DFT results

HSE06 hybrid DFT predicts that K<sub>5</sub>RbBr<sub>6</sub> (Cm) has a formation energy of -1.90 eV/atom. r2SCAN meta-GGA gives CoPt<sub>2</sub>Pd (P4/mmm) a density of states within about 0.4 eV of the Fermi level of 0.920 states/eV per atom, a spin polarisation near the Fermi level of -38.44 % and a largest spin moment on one atom of 2.243 μB. SevenNet-l3i5 (machine-learned potential) predicts that a neutral copper vacancy defect in RbCu<sub>2</sub>Br<sub>3</sub> (Cmcm) (24-atom host supercell, chemical potentials taken from the elemental phases) has a formation energy of -0.27 eV. GW (G0W0 from r2SCAN) gives strontium at the magnesium position in CaMgRuH<sub>6</sub> (F-43m) (site fraction 1/8) a theoretical widest gap near the Fermi level of 4.148 eV and a theoretical gap between filled and empty levels of 4.148 eV. PBEsol+DMFT gives Fe<sub>4</sub>Pt<sub>5</sub> (I4/mmm) a largest lasting moment of a d shell in the paramagnet of 2.722 μB and a largest instantaneous moment of a d shell of 2.909 μB. In the lab, Mg2Y (P63/mmc) shows a volume of 25.47 Å³/atom (diffraction). SevenNet-0 (machine-learned potential) gives Mg<sub>2</sub>Y (I4<sub>1</sub>/amd) a volume of 26.3 Å³/atom. r2SCAN+rVV10 gives a neutral nitrogen vacancy defect in YTiNO<sub>2</sub> (I2<sub>1</sub>2<sub>1</sub>2<sub>1</sub>) (40-atom host supercell, chemical potentials taken from the elemental phases) a formation energy of 3.51 eV. HSE06 hybrid DFT gives the (100) surface of TiTaMo4 (Cmmm) (8.9 Å film) a theoretical band gap of 0.00 eV.